HSE06 predicts that Mg₂ZnCd₃O₆ (space group No. 1) (remark: doubtful: it includes the strain energy of another functional's geometry) has an E_mix (ref. MgZn₂O₃ and MgCd₂O₃, both Cc) of 11.59 meV/atom.
PBEsol gives Sc₂InAl₂N₅ (space group No. 160) a formation enthalpy of -1.2 eV per atom.
GFN1-xTB (tight binding) predicts that SnSi₅C₆ (space group No. 156) (biaxially strained by -2.4% in the (0001) plane, cell otherwise fixed) has a strain energy of 23.25 meV/atom and an average in-plane normal stress (+ tensile, − compressive) of -14.11 GPa.
HSE06 predicts that GdSnN (space group No. 129) (under an applied pressure of 0.5 GPa) has a min. optical phonon freq. at Γ (imag. as negative) of 21.38 1/cm.
LAK predicts that La₄P₃Se (space group No. 139) has a N(E) within ~0.2 eV of EF of 0.258 states/eV per atom.
PBEsol predicts that Bi₁₂SnO₂₀ (space group No. 197) (uniaxially strained by -1.2% along [111]) has a strain energy of 0.504 meV/atom and an axial stress under uniaxial loading (tensile positive) of -0.836 GPa.
PET-MAD-S 1.6 (machine-learned potential) predicts that Ga₃AlP₂As₂ (space group No. 156) has a volume of 22 Å3/atom.
r2SCAN gives Hf₂Mo₃VC₆ (space group No. 156) a formation enthalpy of -0.4 eV per atom.
PBEsol gives MgSc₂O₄ (space group No. 74) a min. optical phonon freq. at Γ (imag. as negative) of 160.5 1/cm, an ε∞ (isotropic average) of 4.117, a κl,avg (300 K) of 16.77 W/(m K), an isotopically pure lattice thermal conductivity κ_pure at 300 K, averaged over x, y and z of 16.86 W/(m K) and a zero-frequency electronic refractive index (directional average) of 2.029.
PBEsol gives Si₃C (space group No. 160) (under an applied pressure of 10 GPa) a volume of 13 Å3/atom.
PET-MAD-S 1.6 (machine-learned potential) gives InGaSbP (space group P4/nmm) a min. optical phonon freq. at Γ (imag. as negative) of 41.01 1/cm.
HSEsol gives Mn₄TlAl (space group No. 65) a min. optical phonon freq. at Γ (imag. as negative) of -36.95 1/cm.
Stillinger-Weber (force field) predicts that Cd2Zn2S3Se (space group Cmm2) (+3.6% uniaxial strain along [010], other dimensions held) has a strain energy of 11.42 meV/atom and an axial stress under uniaxial loading (tensile positive) of 4.323 GPa.
PBEsol0 gives ZnGeTe₂ (space group No. 160) a calculated band-gap energy of 2.0 eV.
HSE03 predicts that KAg₂Sb (space group No. 225) (fixed KNa₂Sb cell) has a calculated band-gap energy of 0.0 eV.
HSE06 predicts that SnGe₂Si₂ (space group No. 8) has a calculated band-gap energy of 0.6 eV.
In the lab, unstrained PbO (P4/nmm) shows a smallest direct gap of 2.84 eV (300 K, optical absorption). rev-vdW-DF2 gives alpha-PbO (uniaxially strained by +3% along [001]) a calculated minimum direct band gap of 2.201 eV.
GFN1-xTB (tight binding) predicts that rock-salt GaN (space group No. 225) ((110) biaxial strain, ε = +1.5%) has a min. optical phonon freq. at Γ (imag. as negative) of -55.72 1/cm.
PBEsol predicts that PdNi₂InSb (space group No. 156) has a unit cell dimension a of 4.184 Å, a length of lattice vector c of 5.307 Å, a mass per unit volume of 9.503 g/cm^3 and an average nearest-neighbour interatomic distance of 2.543 Å.
Experiment gives unstrained ZnO (P63mc) a highest zone-centre phonon of 551.7 cm⁻¹ (single crystal, 10 K, inelastic neutron scattering). PBEsol gives wurtzite ZnO (space group P63mc) (+0.8% biaxial strain in the (11-20) plane) (remark: without LO-TO splitting) a highest optical phonon frequency at Γ of 532 1/cm.
PBEsol predicts that CaGa₄ (space group No. 139) has a volume of 20 Å3/atom.
PBEsol predicts that In₄NP₂As (space group No. 156) (fixed In₄NP₂Sb cell) (remark: without LO-TO splitting) has a highest optical phonon frequency at Γ of 471 1/cm.
r2SCAN gives CdInGaSe₂Te₂ (space group No. 5) (under an applied pressure of 1 GPa) a unit cell dimension a of 8.490 Å, a unit cell dimension b of 11.36 Å, a length of lattice vector c of 6.095 Å, a mass per unit volume of 5.517 g/cm^3, an average nearest-neighbour interatomic distance of 2.540 Å and a min. In–1NN distance of 2.611 Å.
PBEsol predicts that K₂MgZnSTe₂ (space group No. 8) (remark: without LO-TO splitting) has a highest optical phonon frequency at Γ of 387 1/cm.
BLYP gives MgZnO₂ (space group No. 115) (uniaxially strained by -2% along [001]) a strain energy of 0.788 meV/atom and an axial stress under uniaxial loading (tensile positive) of -0.904 GPa.
SevenNet-l3i5 (machine-learned potential) gives Y2CrN (space group R-3m) (+1.5% biaxial strain in the (0001) plane) (remark: without LO-TO splitting) a highest optical phonon frequency at Γ of 251 1/cm.
rVV10 gives Sn₂PtSe₆ (space group No. 164) a volume of 25 Å3/atom.
PBEsol predicts that CdHg₂Zn₂Se₅ (space group No. 160) ((0001) biaxial strain, ε = +1.2%) has a calculated band-gap energy of 0.0 eV.
PET-OMAD-S (machine-learned potential) gives CuGePS (space group No. 160) ([11̄00]–[112̄0] shear strain: +1.12%) a min. optical phonon freq. at Γ (imag. as negative) of 65.85 1/cm.
PBEsol gives Zr₄CN₂ (space group No. 119) (fixed Nb₄CN₂ cell) a N(E) within ~0.2 eV of EF of 0.591 states/eV per atom.
PET-MAD-S 1.6 (machine-learned potential) predicts that MgAuAs (space group No. 186) (remark: without LO-TO splitting) has a highest optical phonon frequency at Γ of 221 1/cm.
WC predicts that NbPt₂ (space group No. 71) (biaxially strained by +1.6% in the (001) plane, cell otherwise fixed) has a N(E) within ~0.2 eV of EF of 0.594 states/eV per atom and a mean carrier speed at the Fermi energy of 5.786 10⁵ m/s.